Calculated properties

At the evGW@r2SCAN level, SnPbSc2O6 (R-3, No. 148) shows a computed minimum vertical band gap of 5.352 eV. At the HSE06 level, Cd2MgS2Se (Imm2, No. 44) shows a computed minimum vertical band gap of 2.393 eV. According to SCAN, SnTiBa2O6 (Fm-3m, No. 225) has a computed minimum vertical band gap of 3.406 eV. According to HSE06, WGaBiO6 (P312, No. 149) has a computed minimum vertical band gap of 2.852 eV. According to HSE06, B2PSb (R3m, No. 160) ((11-20) in-plane biaxial strain of +4.5%) has a computed minimum vertical band gap of 1.536 eV. According to DSH+SOC, Cd4SSeTe2 (R3m, No. 160) ((0001) in-plane biaxial strain of -0.5%) has a computed minimum vertical band gap of 0.878 eV. According to B3PW91, spinel tritin tetranitride has a computed minimum vertical band gap of 1.967 eV. Experiment gives it a band gap of 1.6 eV (powder, soft X-ray absorption and emission spectroscopy). At the LDA level, delafossite CuScO2 (R-3m, No. 166) (ε_[0001] = -3.6%, uniaxial) shows a computed minimum vertical band gap of 2.237 eV. Measurements on unstrained CuScO2 (3-layer polytype, R-3m) find an optical gap of 3.88 eV (powder, UV-vis absorption spectra). At the HSE06+D3(BJ) level, InAlSe2Te (Cm) (+1.6% biaxial strain in the (001) plane, other dimensions held) (remark: doubtful: the gap is so narrow that the bands may be crossed or inverted) shows a computed minimum vertical band gap of 1.033 eV. At the DD-PBE0 level, K2NiF4-type Rb2MgF4 (I4/mmm) (+2% uniaxial strain along [100]) (remark: doubtful: the differences between the cells may be largely numerical noise or rounding) shows a computed minimum vertical band gap of 12.07 eV. At the HSE06 level, SnSb2S2Te2 (R3m, No. 160) shows a computed minimum vertical band gap of 0.203 eV. At the HSE06 level, Zn2SrO3 (Immm, No. 71) ((001) in-plane biaxial strain of -1.5%) shows a computed minimum vertical band gap of 3.694 eV. At the HSE06 level, Au3N (trigold nitride) (Pm-3m, No. 221) shows a computed minimum vertical band gap of 1.754 eV, a hole effective mass (harmonic mean over directions) of 0.195 m₀, a shear modulus (VRH average) of 27.93 GPa, a VRH Young's modulus of 77.13 GPa, a C11 of 188.8 GPa and a C12 of 67.63 GPa. According to PBEsol, Pb2SrTl2Se4 (C2/m, No. 12) (at the lattice parameters of Cs2SrPb2Se4) has a computed minimum vertical band gap of 1.381 eV. According to HSE06, In3PAs2 (P3m1, No. 156) has a computed minimum vertical band gap of 0.644 eV. As measured, In3PAs2 (alloy, F-43m) has a band gap of 0.7 eV (0 K, transmission edge and photoluminescence). According to HSE06, Y2ScInN4 (P4/mmm) has a computed minimum vertical band gap of 0.952 eV.